DFT results

According to PBEsol, cubic rubidium chromium fluoride Rb2CrF6 (Fm-3m, #225) (+3% biaxial strain in the (001) plane, other dimensions held) has a near-E_F spin polarization of 100 %, a maximum site-projected spin moment of 1.886 μB, an elastic strain energy of 1.920 meV/atom and an average in-plane stress (tensile positive) of 1.081 GPa. At the optB88-vdW level, tetragonal lead tungsten molybdenum oxide Pb2WMoO8 (I-4, #82) (-1.5% biaxial strain in the (100) plane) (remark: doubtful) shows an electron effective mass of 1.14 mₑ. At the PBE level, monoclinic copper indium aluminum oxide Cu2InAlO4 (C2/m, #12) (-1% uniaxial strain along [100]) (remark: doubtful) shows a hole effective mass (harmonic mean over directions) of 2.817 mₑ. According to CHGNet 0.3.0 (machine-learned potential), monoclinic SiGe (Cm, #8) (+1.6% biaxial strain in the (001) plane) has a V/N of 22.3 Å3/atom. At the PBE level, orthorhombic zirconium hafnium titanium oxide ZrHf2TiO8 (C222, #21) shows an a-axis length of 5.597 Å, a lattice constant b of 10.44 Å, a lattice parameter c of 5.605 Å, a mass density of 6.328 g/cm³ and a mean nearest-neighbor separation of 2.018 Å. At the LDA level, tetragonal ruthenium cobalt silicide RuCoSi4 (P4/mmm, #123) shows a calculated energy gap of 0.00 eV. At the PBE level, Cu3Au-type MnNi3 (remark: without LO-TO splitting) shows a maximum zone-center phonon frequency (no LO-TO splitting) of 282 cm⁻¹. According to r2SCAN, monoclinic intermetallic RhCu2Al6 (C2/m, #12) (remark: doubtful) has an electronic density of states near the Fermi level (within about 0.2 eV) of 0.266 states/eV per atom. At the PBE level, tetragonal intermetallic TiReFeNi (P4mm, #99) shows an electronic density of states near the Fermi level (within about 0.2 eV) of 1.141 states/eV per atom, an average Fermi velocity of 1.984 10⁵ m/s, a near-E_F spin polarization of -2.02 % and a maximum site-projected spin moment of 1.892 μB. According to MACE-MPA-0 (machine-learned potential), Hg5S3Se2 (R3m) has a ΔH_f of -0.16 eV/atom. According to revPBE, a two-dimensional crystal of MoS2 (molybdenum disulfide) has an EA of 4.01 eV. According to LDA, Mn2AsCl (P4mm) has a maximum site-projected spin moment of 3.239 μB. According to PBE, tetragonal CuO (cupric oxide) (P42/mmc, #131) (-1.5% biaxial strain in the (001) plane) has a V/N of 11.0 Å3/atom. As measured, unstrained CuO (C2/c) has a volume of 10.13 Å³/atom (diffraction). At the PBEsol level, orthorhombic CdMgCa2N2I2 (Cmm2, #35) shows a V/N of 25.5 Å3/atom. According to PBE+U, tetragonal lithium barium vanadium oxide LiBaV2O6 (P4/mmm, #123) has a ΔH_f of -2.51 eV/atom. According to rigid-ion Morse (force field), pyrite-type germanium dioxide (at 3 GPa) has a lowest optical phonon frequency at Γ (imaginary shown as negative) of 179.6 cm⁻¹.